DFT results

MgHg4Te5 [R3m]; LDA (remark: doubtful: it includes the strain energy of another functional's geometry); ΔHf: -0.2 eV per atom
YAu4Sn [P6/mmm]; LDA; mean density of states in a window of roughly ±0.2 eV centred on EF: 0.452 states/eV per atom
HfNbS2Te2 [P3m1]; r2SCAN; mean density of states in a window of roughly ±0.2 eV centred on EF: 0.567 states/eV per atom
FeAu3 [Pmmn]; PBEsol; volume per atom: 16 Å³/atom
Ca3SiO [Imma], ε_biax = +1% in the (001) plane; HSE06; volume per atom: 21 Å³/atom; vs lab value: unstrained Ca3SiO (Pnma): volume 20.98 Å³/atom (diffraction)
SiS2 [Cc]; PBEsol; θD from elastic constants: 319.2 K
KTaO3 [Pm-3m], +2.4% uniaxial strain along [001]; SevenNet-l3i5 (machine-learned potential); volume per atom: 13 Å³/atom; vs lab value: unstrained KTaO3 (Pm-3m): volume 12.69 Å³/atom (298 K, diffraction)
TaCu2 [I4/mmm]; r2SCAN (remark: doubtful); intrinsic resistivity at 300 K: 20 micro-ohm cm
NaAlTe2 [P-3m1]; r2SCAN; ΔHf: -0.8 eV per atom
LiAgAl2S4 [I-42m]; LDA (remark: doubtful); orientationally averaged effective hole mass (harmonic average): 1.152 m0
In6P5As [P-4m2]; PBEsol; frequency of the lowest Γ-point optical mode (negative values denote imaginary frequencies): 42.73 cm⁻¹; lattice thermal conductivity (κxx + κyy + κzz)/3 at 300 K: 30.47 W/mK; phonon thermal conductivity κph in the plane normal to c at 300 K: 33.30 W/mK; lattice thermal conductivity (κxx + κyy + κzz)/3 at 300 K with one isotope per element: 30.60 W/mK
ScPtCoIn [F-43m]; PET-OMat-S (machine-learned potential) (remark: without LO-TO splitting); highest phonon wavenumber at q = 0 (without LO–TO splitting): 229 cm⁻¹